DFT results

crystal	symmetry	system	theory	remark	result	experiment
BaFe2HfO6	#123	-	DFT (PBEsol)	-	density 8.307 g/cm3; average distance from each atom to its closest neighbor 2.008 Å; cell parameter a 3.746 Å; c-axis length 7.458 Å; mean Hf-site bond distance (CN = 12) 2.485 Å	-
NbN	#225	-	DFT (PBEsol)	without LO-TO splitting	highest-frequency Γ mode without LO–TO splitting 408 cm⁻¹	-
TiPtS4	P2/m	-	PBE+D3(BJ)	-	Hill-averaged shear modulus GH 29.80 GPa; VRH-averaged elastic modulus E 73.65 GPa; polycrystalline Poisson's ratio ν (Hill average) 0.236	-
AgCu2Sn	Pmmn	-	DFT (PBEsol)	-	cell volume per atom 15.3 Å³/atom	-
Zn2SnGeO6	R3	-	DFT (r2SCAN)	-	cell volume per atom 10.4 Å³/atom	-
In8Se5S3	#8	-	PBE+D3(BJ)	-	conduction-band effective mass 0.10 m₀	-
InGa2AlSe6	#146	+0.8% biaxial strain parallel to (0001)	DFT (PBEsol)	-	cell volume per atom 22.3 Å³/atom	-
TaNb3N4	#5	applied [100]–[001] shear of +2.25%	DFT (LDA)	-	theoretical min. direct gap 0.487 eV	-
α-quartz GeO2	#154	+0.75% biaxial strain parallel to (11-20)	PBE0@PBE	-	theoretical min. direct gap 5.878 eV	unstrained GeO2 (hexagonal, quartz type, P3121): band gap = 6.6 eV
BaCaZr2O6	#123	using the SrCaZr2O6 cell parameters	r2SCANh	-	theoretical min. direct gap 4.999 eV	-
Sc8AlInN10	P2/m	-	RPBE	-	theoretical bandgap 0.43 eV	-
In3GaTe4	#97	+2.25% biaxial strain parallel to (001)	vdW-DF	-	strain energy per atom 4.235 meV/atom; direction-averaged in-plane stress σip (positive for tension) 0.727 GPa	-
TiTaCo2	Pmm2	-	DFT (PBE)	-	ΔHf -0.26 eV per atom	-
KAgZrS3	#63	-	DFT (PBE)	-	cell volume per atom 23.6 Å³/atom	-
ScTaO4	P-4m2	-	DFT (LDA)	-	theoretical min. direct gap 2.887 eV	-
ReNCl4	#79	+0.8% uniaxial deformation along [001]	r2SCAN+rVV10	-	strain energy per atom 0.201 meV/atom; σ_uniaxial (tensile > 0) 0.430 GPa	-
AlYO3	#156	-	hybrid DFT (HSE06)	-	theoretical bandgap 4.16 eV	-
Cu2F3	R-3c	-	DFT (PBEsol)	-	density 5.327 g/cm3; average distance from each atom to its closest neighbor 2.061 Å; cell parameter a 5.241 Å; c-axis length 14.47 Å; mean Cu-site bond distance (CN = 6) 2.113 Å	-
MnSb2F12	#2	-	rev-vdW-DF2	-	theoretical bandgap 1.33 eV	-
TlAl2P3	#119	-	PET-OMat-S (machine-learned potential)	-	Hill-averaged shear modulus GH 37.30 GPa; VRH-averaged elastic modulus E 94.78 GPa; elastic stiffness constant C11 126.0 GPa; elastic stiffness constant C12 29.78 GPa; elastic stiffness constant C13 52.55 GPa; elastic stiffness constant C33 97.67 GPa	-
TiZrS4	#187	using the TiMoS4 cell parameters	PBE+D3(BJ)	-	average distance from each atom to its closest neighbor 2.448 Å; mean Zr-site bond distance (CN = 6) 2.494 Å	-
Bi3SbSe6	-	2D form	PW91	doubtful	EA 4.99 eV	-
SrAlSnH	#156	-	DFT (PBEsol)	-	direction-averaged hole mass mh (harmonic mean) 0.860 m₀; Hill-averaged shear modulus GH 33.66 GPa; VRH-averaged elastic modulus E 80.59 GPa; elastic stiffness constant C11 119.4 GPa; elastic stiffness constant C12 33.29 GPa	-
A-type Y2O3	#164	-	hybrid DFT (HSE06)	-	theoretical min. direct gap 6.186 eV	Y2O3 (Ia-3): band gap = 5.6 eV (approximate)
In3As2Sb	#119	-	DFT (r2SCAN)	-	cell volume per atom 30.7 Å³/atom	-
rock-salt ZrN	-	-	DFT (PBEsol)	-	elastic stiffness constant C44 125.9 GPa; polycrystalline Poisson's ratio ν (Hill average) 0.248; longitudinal wave velocity of the polycrystalline aggregate 8.115 km s⁻¹; transverse elastic wave velocity in the polycrystal 4.697 km s⁻¹; elastic-constant Debye temperature TD 682.0 K	C44 = 138 GPa (rock salt), Poisson's ratio = 0.25, Debye temperature = 515 K (calorimetric, heat capacity)
CeO	R3m	-	DFT (PBE)	not the ground state	maximum atom-resolved spin moment 1.073 Bohr magnetons	-
Mo2SSe3	-	sheet, +1.5% uniaxial strain along a shortest lattice vector	DFT (PBEsol)	-	in-plane strain perpendicular to the loading direction -0.338 %	-
Cd5S2Se2Te	#119	-	DFT (r2SCAN)	doubtful: it includes the strain energy of another functional's geometry	ΔHf -0.71 eV per atom	-
Lu6Fe2In	#71	-	DFT (PBE)	-	cell parameter a 9.288 Å; length of lattice vector b 9.396 Å; c-axis length 9.802 Å	-
Zr3Ti3C2N4	#8	+2% uniaxial deformation along [010]	DFT (PBEsol)	-	cell volume per atom 11.0 Å³/atom	-
Zn2SSe	P3m1	-	SevenNet-l3i5 (machine-learned potential)	-	ΔHf -0.75 eV per atom	-